First-principles data

SevenNet-0 (machine-learned potential) gives Sc5In2N7 (space group C2/m) (-0.8% biaxial strain in the (010) plane) an atomic volume of 12 Å^3/atom.
SevenNet-0 (machine-learned potential) predicts that PbGe4Se3Te2 (space group R3m, no. 160) (+1.2% biaxial strain in the (0001) plane) has an atomic volume of 27 Å^3/atom.
PBEsol gives ordered GaAs0.5Sb0.5 (space group P-4m2, no. 115) (at 1 GPa) (remark: doubtful: the gap is so narrow that the bands may be crossed or inverted) a computed direct gap Eg,dir of 0.120 eV. Experiment gives GaAs0.5Sb0.5 (alloy, F-43m) at ambient pressure a band gap of 0.81 eV.
PBE predicts that Mn3IrC (space group P-4m2, no. 115) has a density of 10.73 g/cm³, an average nearest-neighbor distance of 2.069 angstrom, a cell length a of 3.836 angstrom, a c of 3.881 angstrom and a mean bond length between the C site and its 6 nearest neighbours of 1.928 angstrom.
PBE predicts that a two-dimensional structure of tin diselenide has a softest optical mode frequency at q = 0 (negative if unstable) of 104.2 1/cm.
PBE predicts that Nb8C5 (space group R-3m, no. 166) has a computed VBM–CBM gap of 0.0 eV.
PET-OMAD-S (machine-learned potential) gives Cd3Zn3STe5 (space group Cm, no. 8) (-1% biaxial strain in the (001) plane) an atomic volume of 29 Å^3/atom.
r2SCAN+rVV10 predicts that BaCl2 (space group P-62m) has a computed direct gap Eg,dir of 4.998 eV.
GFN1-xTB (tight binding) predicts that ordered In0.5Ga0.25Al0.25P (space group P-4m2, no. 115) (+0.5% biaxial strain in the (001) plane) has an energy difference ΔE with respect to the unstrained lattice of 0.333 meV per atom and a mean in-plane normal stress in the tension-positive convention of 0.445 GPa.
rSCAN gives scandium oxysulfide (space group P63/mmc, no. 194) (+0.5% uniaxial strain along [1-100]) a harmonic average of the effective mass of holes over crystal directions of 0.927 m_0.
PBE+U gives CsBaFeO3 (space group Cmce, no. 64) a magnetic moment per atom of 0.0 μ_B/atom.
revPBE predicts that CuNiTi2O6 (space group R3, no. 146) has a computed VBM–CBM gap of 0.0 eV.
PBEsol predicts that ordered In0.4Al0.6P0.6As0.4 (space group R3m, no. 160) (+2.4% biaxial strain in the (0001) plane) has an atomic volume of 24 Å^3/atom.
PBE0 predicts that Ti2SnO6 (space group C2, no. 5) (+1% biaxial strain in the (001) plane) has a computed direct gap Eg,dir of 6.071 eV.
LAK gives yttrium oxyselenide (space group P-3m1, no. 164) (-1% uniaxial strain along [0001]) an atomic volume of 18 Å^3/atom.
LDA predicts that Ca2MnNiO6 (space group P4/mmm, no. 123) has a DOS near EF (about ±0.2 eV) of 0.752 states/eV per atom, a spin polarization near EF of 58.70 % and a highest spin magnetic moment among all atomic sites of 1.997 μ_B.
vdW-DF gives cubic perovskite lead hafnate a computed VBM–CBM gap of 2.4 eV. Experimentally, PbHfO3 (perovskite, Pbam) has a band gap of 3.4 eV (optical measurement).
LDA gives cubic perovskite yttrium orthoaluminate (space group Pm-3m, no. 221) (at 10 GPa) an atomic volume of 9 Å^3/atom. Experiment gives YAlO3 (P63/mmc) at ambient pressure a volume of 12.34 Å³/atom (diffraction).
vdW-DF-cx predicts that 3C-SiC (space group F-43m) (-0.5% uniaxial strain along [001]) (remark: without LO-TO splitting) has a highest Γ-point phonon frequency of 805 1/cm. In experiments on unstrained SiC (3C (zinc blende), F-43m), the highest zone-centre phonon is 797.5 cm⁻¹ (292 K, FTIR reflectance).
CHGNet 0.3.0 (machine-learned potential) gives hcp gold a GH of 6.97 GPa, an aggregate Young's modulus Y (VRH) of 20.49 GPa, an elastic modulus C11 of 122.6 GPa, an elastic modulus C12 of 107.3 GPa, an elastic modulus C13 of 102.0 GPa and an elastic modulus C33 of 122.3 GPa. As measured, Au (fcc, Fm-3m) has a shear modulus of 28 GPa (polycrystal) and a Young's modulus of 82.7 GPa.
GFN1-xTB (tight binding) gives platinum disulfide (space group P-3m1, no. 164) (-0.5% uniaxial strain along [11-20]) an atomic volume of 17 Å^3/atom. Experiment gives unstrained PtS2 (P-3m1) a volume of 18.26 Å³/atom (diffraction).
r2SCAN predicts that NiAs-type aluminum phosphide (space group P63/mmc, no. 194) (+1% biaxial strain in the (0001) plane) (remark: doubtful) has a DOS near EF (about ±0.2 eV) of 0.103 states/eV per atom and an energy difference ΔE with respect to the unstrained lattice of 2.356 meV per atom.
PBE gives FePtNi3 (space group I4mm, no. 107) (-1% biaxial strain in the (001) plane) a DOS near EF (about ±0.2 eV) of 1.275 states/eV per atom, a spin polarization near EF of -66.28 %, a highest spin magnetic moment among all atomic sites of 2.738 μ_B, an energy difference ΔE with respect to the unstrained lattice of 1.872 meV per atom and a mean in-plane normal stress in the tension-positive convention of -2.689 GPa.
PBEsol predicts that HfSnGe4Si2O16 (space group C2/m) has a minimum first-shell distance around Si of 1.782 angstrom and a longest Si–X distance (X = first-shell neighbor) of 1.851 angstrom.